Formula, Symmetry, System, Functional, Remark, Result, lab value
RbLiH2Cl4, I422, -, mTASK, -, calculated smallest valence-to-conduction band gap at the same k-point 9.065 eV, -
GeSi3, P-4m2, at 0.5 GPa, GFN1-xTB (tight binding), doubtful: the gap is so narrow that the bands may be crossed or inverted, calculated smallest valence-to-conduction band gap at the same k-point 0.373 eV, -
Ag2InBS4, I-4, -, GGA-PBEsol, -, calculated smallest valence-to-conduction band gap at the same k-point 1.251 eV, -
Sn3GeO8, P-4m2, at 2.5 GPa, HSE, -, calculated smallest valence-to-conduction band gap at the same k-point 3.705 eV, -
In4AlPAs4, Imm2, at 1.5 GPa, GW (G0W0 from PBE), -, calculated smallest valence-to-conduction band gap at the same k-point 0.941 eV, -
cadmium cyanamide, R-3m, +3.6% shear strain between [11-20] and [1-100], r²SCAN, -, calculated smallest valence-to-conduction band gap at the same k-point 2.749 eV, -
HgBe3S2Se2, Pmm2, "+1.6% biaxial strain in the (001) plane, other dimensions held", GW (G0W0 from PBE), -, calculated smallest valence-to-conduction band gap at the same k-point 2.438 eV, -
Li2MgSnSe4, P2/m, -, HISS, -, calculated smallest valence-to-conduction band gap at the same k-point 1.333 eV, "Li2MgSnSe4 (orthorhombic diamond-like, Pmn21): band gap 2.62 eV (powder, 300 K, UV-vis-NIR diffuse reflectance)"
Ba4SrTe5, R-3m, -, HSE, -, calculated smallest valence-to-conduction band gap at the same k-point 2.800 eV, -
TiSiC2, R3m, -, r²SCAN, -, calculated smallest valence-to-conduction band gap at the same k-point 1.649 eV, -
MgZnTe2, P-4m2, "+1.5% biaxial strain in the (100) plane, other dimensions held", DD-RSH-CAM, -, calculated smallest valence-to-conduction band gap at the same k-point 2.579 eV, -
InAl2NAs2, Imm2, -0.75% biaxial strain in the (100) plane, BLYP, doubtful: the gap is so narrow that the bands may be crossed or inverted, calculated smallest valence-to-conduction band gap at the same k-point 0.053 eV, -
HfSn3O8, Pmmm, -, DFT-LDA, -, calculated smallest valence-to-conduction band gap at the same k-point 1.534 eV, -
In2Ga5P3As4, R3m, -, DFT-LDA, -, calculated smallest valence-to-conduction band gap at the same k-point 0.291 eV, -
Pb2Cd2S3Te, Pm, "+4.5% uniaxial strain along [010], other dimensions held", r²SCAN, -, calculated smallest valence-to-conduction band gap at the same k-point 1.708 eV, -
ZnAlSiN3, P21, -, MS-B86bl, -, calculated smallest valence-to-conduction band gap at the same k-point 3.884 eV, -
ScGa2AlO6, C2/m, -, HSE, -, calculated smallest valence-to-conduction band gap at the same k-point 3.591 eV, -
zinc-blende ZnO, -, -1.6% uniaxial strain along [110], GGA-PBEsol, -, calculated smallest valence-to-conduction band gap at the same k-point 0.588 eV, "unstrained ZnO (zinc blende, F-43m): band gap 3.27 eV"
K4CdN2, R-3m, -, DD-r2SCANH, -, calculated smallest valence-to-conduction band gap at the same k-point 1.875 eV, -
lithium cesium sulfate, F-43m, -, SCAN0, -, calculated smallest valence-to-conduction band gap at the same k-point 8.090 eV, -
SnMoS4, R3m, -, vdW-DF3-opt1, doubtful: the gap is so narrow that the bands may be crossed or inverted, calculated smallest valence-to-conduction band gap at the same k-point 1.109 eV, -
Si6GeC5, P31m, +3% shear strain between [1-100] and [0001], HSE, -, calculated smallest valence-to-conduction band gap at the same k-point 2.203 eV; strain energy per atom 4.177 meV atom⁻¹; shear stress 3.810 GPa, -
PdPtSe2, Pmmm, on the lattice of PdPtS2, HSE, doubtful, calculated smallest valence-to-conduction band gap at the same k-point 1.260 eV, -
lanthanum tantalate, I41/a, +1.2% biaxial strain in the (001) plane, r2SCANh+SOC, -, calculated smallest valence-to-conduction band gap at the same k-point 6.220 eV; strain energy per atom 3.232 meV atom⁻¹; average in-plane stress (tensile positive) 3.005 GPa, -